Calculated properties

PBEsol+U run on trigonal CdZn5O6 in P3m1, substitutional copper impurity at the zinc site (site 1 of 5), 1 in 15 finished: theoretical widest gap near the Fermi level = 0.379 eV, theoretical gap between filled and empty levels = 0.379 eV
HSE06@PBE run on triclinic MgZn5Te6 in P1 finished: theoretical widest gap near the Fermi level = 2.215 eV, theoretical gap between filled and empty levels = 2.215 eV
PBEsol run on monoclinic ordered Si2.5Ge0.5N4 in Cc finished: theoretical widest gap near the Fermi level = 4.170 eV, theoretical gap between filled and empty levels = 4.170 eV
PBEsol+D3 run on tetragonal ZnTe (zinc telluride) in I-4m2, under +1.2% of biaxial strain in the (001) plane finished: theoretical widest gap near the Fermi level = 1.054 eV, theoretical gap between filled and empty levels = 1.054 eV; vs experiment: unstrained ZnTe (F-43m): band gap = 2.39 eV (2 K)
r²SCAN run on Sn3N4 in P31c, O substituting for N (site 4 of 4), 1 in 16 finished: theoretical widest gap near the Fermi level = 0.400 eV, theoretical gap between filled and empty levels = 0.000 eV; vs experiment: undoped Sn3N4 (γ, spinel, Fd-3m): band gap = 1.55 eV
HSE06 run on orthorhombic SrBiO2Cl in Cmcm, substitutional selenium impurity at the chlorine site, 25% Se finished: theoretical widest gap near the Fermi level = 2.892 eV, theoretical gap between filled and empty levels = 1.246 eV, net spin moment of the cell = 1 μB, largest spin moment on one atom = 0.469 μB; vs experiment: undoped SrBiO2Cl (Cmcm): band gap = 3.5 eV (powder)
r2SCAN0 run on trigonal Cs3ScV2O8 in P-3m1, neutral vacant oxygen site (2-fold site), 28-atom cell finished: theoretical widest gap near the Fermi level = 2.668 eV, theoretical gap between filled and empty levels = 2.478 eV
PBE0@PBE run on WMoSe2Te2 in P-6m2, neutral Te-on-W antisite, 24-atom cell (remark: doubtful) finished: theoretical widest gap near the Fermi level = 0.789 eV
r2SCAN+rVV10 run on rhombohedral Al2NP in R3m, substitutional oxygen impurity at the nitrogen site, 6.25% O finished: theoretical widest gap near the Fermi level = 0.376 eV, theoretical gap between filled and empty levels = 0.000 eV
r²SCAN run on tetragonal LiAgO in P-42m finished: theoretical widest gap near the Fermi level = 1.083 eV, theoretical gap between filled and empty levels = 1.083 eV
rVV10 run on Ca3PI3 in I4132, neutral Cu interstitial, 28-atom cell finished: theoretical widest gap near the Fermi level = 1.651 eV, theoretical gap between filled and empty levels = 0.000 eV
PBEsol run on GaAl4Sb5 in Imm2, neutral Sb-on-Al antisite (site 1 of 2), 30-atom cell finished: theoretical widest gap near the Fermi level = 0.405 eV, theoretical gap between filled and empty levels = 0.314 eV; vs experiment: Al0.8Ga0.2Sb (alloy, F-43m): band gap = 1.49 eV (300 K, cast ingot, p-type 8.6e17 to 2.8e18 cm-3, optical)